Computed values

Crystal & Space group & Case & lab value & Method & Remark & Result \\
\hline
rock-salt TaC & Fm-3m & S substituting for C, 1 in 27 & - & r2SCAN & - & substitutional energy 1.42 eV \\
BaMgAg2In & I-4m2 & Cs replacing Ba, 1 in 5 & - & HSE06 & - & substitutional energy 1.80 eV \\
Tl2Po & P3 & Sb replacing Po (site 1 of 3), 11.1% Sb & - & LDA & doubtful & net spin magnetization integrated over the cell 0.000 μB; maximum site-projected spin moment 0.000 μB \\
CaTiIr2Ge & I-4m2 & - & - & HSE12s & - & electronic DOS in a window of about ±0.2 eV centered on the Fermi energy 0.488 states/eV per atom \\
(10-10)-oriented Ag3AuSe2 surface & R32 & 8.4 Å film & bulk Ag3AuSe2 (I4132): band gap 0.9 eV (powder, diffuse reflectance) & PBEsol & - & calculated direct gap E_g,dir 0.472 eV \\
(11-20)-oriented SrHfP2 surface & R3m & 11.5 Å film & - & SCAN+rVV10 & - & ionization potential 3.47 eV \\
(11-20)-oriented Cs3Rb3Bi2 surface & P3m1 & 16.1 Å film & - & N12 & doubtful & work function 1.86 eV \\
WMoGe2 & - & (11-20) film, about 10 Å thick & - & PBEsol & - & electronic DOS in a window of about ±0.2 eV centered on the Fermi energy 0.552 states/eV per atom \\
SnGe2STe2 & P3m1 & neutral S vacancy, 24-atom cell, from the pure elements & - & r2SCAN & - & formation energy E_f 2.40 eV \\
Mo2RuNi & - & (100) film, about 8 Å thick ({110} on the underlying tetragonal axes), with Cu for the outermost Ni & - & HSE06 & - & calculated E_g 0.00 eV \\
Ag4Mn3Te8 & R-3m & Cr replacing Mn, 1 in 6 & - & PET-OMat-S (machine-learned potential) & - & substitutional energy -0.09 eV \\
Hf3Fe2Ni & P4/mmm & Pt substituting for Ni, 1 in 4 & - & SevenNet-l3i5 (machine-learned potential) & - & substitutional energy -0.98 eV \\